According to DFT (PBEsol), rhombohedral As1 F6 Li1 [R-3] (-3% [11-20] uniaxial strain, lateral dimensions fixed) (remark: without LO-TO splitting) has an ω_max(Γ) of 669 1/cm. In experiments on unstrained As1 F6 Li1 (R-3), the highest zone-centre phonon is 712 cm⁻¹ (powder, infrared absorption). At the SevenNet-l3i5 (machine-learned potential) level, PdNi2Sn [Fm-3m] shows a c11 of 126.5 GPa, a c12 of 145.9 GPa and a c44 of 55.71 GPa.